First-principles data

| compound | space group | system | experiment | functional | remark | result |
|---|---|---|---|---|---|---|
| Au4Ta2Nb3Zr | Amm2 | - | - | r2SCAN | - | average volume per atom 18.1 Å³/atom |
| InNb4C2Se | P-6m2 | - | - | PBEsol | - | bulk modulus B_0 183 GPa |
| Hg2Zn2STe3 | Cm | - | - | SOGGA11 | - | average volume per atom 31.9 Å³/atom |
| NiCo3Mn4 (110) surface | P4/mmm | 10.0 Å thick | - | PBEsol | - | total magnetic moment per atom 2.02 Bohr magnetons per atom |
| PbSnSSe | P2/m | Ga substituting for Pb (next to 4 S and 2 Se), 1 in 8 | - | vdW-DF3-opt2 | doubtful: it includes the strain energy of another functional's geometry | substitution energy 0.62 eV |
| Pt3S2Se2Te2 | C2/m | (110) surface, 11.0 Å film | - | PBEsol | - | average DOS within approximately ±0.2 eV of the Fermi level 0.449 states/eV per atom |
| AuAsTe | Pca21 | sheet, 2 layers | - | HISS | - | theoretical min. direct gap 1.169 eV |
| Co7Pd4Ni3 | P3m1 | Pt substituting for Pd (site 4 of 4), 8.33% Pt | - | PBEsol | - | average DOS within approximately ±0.4 eV of the Fermi level 1.156 states/eV per atom; spin polarization ratio near the Fermi energy -55.91 %; max. atomic spin moment m_s 1.834 μB |
| SnTa4C2P | - | film, in (11-20) orientation,, thickness: approx. 8 Å, indexing: ordered cell, substitution: Al for outermost Sn | - | HSE03 | - | theoretical band-gap energy 0.00 eV |
| Sn3AgAu3 | R-3 | - | - | HSE06 | - | average DOS within approximately ±0.4 eV of the Fermi level 0.305 states/eV per atom |
| Nb3W2Mo | P4mm | (110) surface, 6.8 Å film | - | r2SCAN | - | surface energy σ 2.91 J/m² |
| UAsS | P4/nmm | - | saturation moment per atom 0.39 μB (4.2 K, spontaneous moment from easy-axis magnetisation) | PBEsol | - | total magnetic moment per atom 0.74 Bohr magnetons per atom |
| ZnSc2Y | P4mm | neutral interstitial hydrogen atom (H_{i}), pure-element reservoirs, 32-atom supercell | - | BEEF-vdW | doubtful: it includes the strain energy of another functional's geometry | formation enthalpy -0.92 eV |
| SnGe4Si | Pm | - | - | BEEF-vdW | - | average DOS within approximately ±0.4 eV of the Fermi level 0.060 states/eV per atom |
| AlGaNP | P3m1 | - | - | PET-OMat-S (machine-learned potential) | - | shear modulus (VRH average) 52.00 GPa; isotropic Young's modulus in the Voigt–Reuss–Hill (VRH) scheme 132.7 GPa; C11 164.6 GPa; C12 54.71 GPa; C13 55.78 GPa; C33 238.7 GPa |
| HgK2Cl4 (001) surface | C2/m | 6.9 Å thick | - | PBEsol | - | IP 5.94 eV |